Computed values

## tetragonal Fe₃GaLi₄O₈ (P-4m2, no. 115)
r2SCAN+U results
volume: 8.9 A^3/atom

## orthorhombic La₂N₃Tc (Immm, no. 71)
r2SCAN results
volume: 15.6 A^3/atom

## cubic Be₄LiPd (F-43m, no. 216)
r2SCAN results
volume: 9.6 A^3/atom

## orthorhombic calcium magnesium silicide (Pnma, no. 62)
r2SCAN+rVV10 results
volume: 22.6 A^3/atom
observed: volume = 22.93 Å³/atom (296 K, diffraction)

## triclinic CdGe₂O₅ (P-1, no. 2)
r2SCAN+rVV10 results
volume: 11.1 A^3/atom

## tetragonal tungsten silicide
r2SCAN results
volume: 13.4 A^3/atom
observed: volume = 13.48 Å³/atom (diffraction)

## hexagonal gadolinium indate
HSE06 results
volume: 14.4 A^3/atom
observed: volume = 14.27 Å³/atom (273 K, diffraction)

## monoclinic Ba₂SSe₃Si (P2₁, no. 4)
r2SCAN+rVV10 results
volume: 29.2 A^3/atom

## NaNi4H8 (C2/m)
r2SCAN results
volume: 9.4 A^3/atom

## orthorhombic NbNi (Cmcm, no. 63)
r2SCAN results
volume: 14.4 A^3/atom

## cubic Ca₃Ge₁₃Rh₄ (Pm-3n, no. 223)
r2SCAN results
volume: 18.4 A^3/atom

## orthorhombic N₂TaY (Pnma, no. 62)
r2SCAN results
volume: 12.5 A^3/atom

## tetragonal Al₂CS (I-42d, no. 122)
r2SCAN+rVV10 results
volume: 15.1 A^3/atom

## monoclinic Cu₂MgS₃SeSi (Cm, no. 8)
HSEsol results
volume: 19.1 A^3/atom

## BaGd2O4 (Pnma)
HSE06 results
volume: 16.1 A^3/atom

## monoclinic O₄Ti₂V (C2/m, no. 12)
r2SCANh results
volume: 11.0 A^3/atom

## Ga3AlO6 (R-3)
r2SCAN results
volume: 9.3 A^3/atom

## orthorhombic Pd₂ScSn₂ (Pmmn, no. 59)
r2SCAN results
volume: 20.3 A^3/atom

## monoclinic Ba₂O₁₀Ru₃ (C2/m, no. 12)
r2SCAN results
volume: 14.3 A^3/atom

## orthorhombic CaN₄Th₃ (Cmmm, no. 65)
r2SCAN+rVV10 results
volume: 16.8 A^3/atom

## monoclinic Cu₂Ga₂STe₃ (C2, no. 5)
r2SCAN+rVV10 results
volume: 24.5 A^3/atom

## orthorhombic MnNi₂ (Cmmm, no. 65)
r2SCAN results
volume: 11.5 A^3/atom

## orthorhombic AlSe₃Y (Ama2, no. 40)
r2SCAN+rVV10 results
volume: 28.8 A^3/atom

## orthorhombic HoMnSi (Pnma, no. 62)
r2SCAN results
volume: 18.7 A^3/atom